In the lab, CdS (F-43m) shows a volume of 24.81 Å³/atom (diffraction). Within DFT-r2SCAN, zinc-blende CdS [#216] is found to have an average volume per atom of 25.4 Å3/atom.